Simulation summary

Compound; Space group; System; Functional; Result; lab value
alpha-GeTe; -; pressurized to 1 GPa; DFT-HSE06; volume 26.8 Å³ per atom; GeTe (Fm-3m) at ambient pressure: volume 27.27 Å³/atom (diffraction)
LaYCo; Immm; pressurized to 4 GPa; PET-OMat-S (machine-learned potential); volume 24.0 Å³ per atom; -
BaCaZn₂Ge₂; P3̄m1; -; DFT-PBEsol; density of states within about 0.2 eV of the Fermi level 0.199 states/eV per atom; -
BaSrCa₂Zn₂Te₆; Amm2; -; PET-OMAD-S (machine-learned potential); "highest zone-centre vibration of the computed cell 203.6 cm⁻¹; energy of mixing from BaCaZnTe3 and SrCaZnTe3 in the Cmcm structure 1.845 meV/atom"; -